Crystal	Space group	Functional	Volume per atom [Å3/atom]	experimental value
cubic Ag2O	Pn-3m	LDA	16.6	volume 17.98 Å³/atom (diffraction)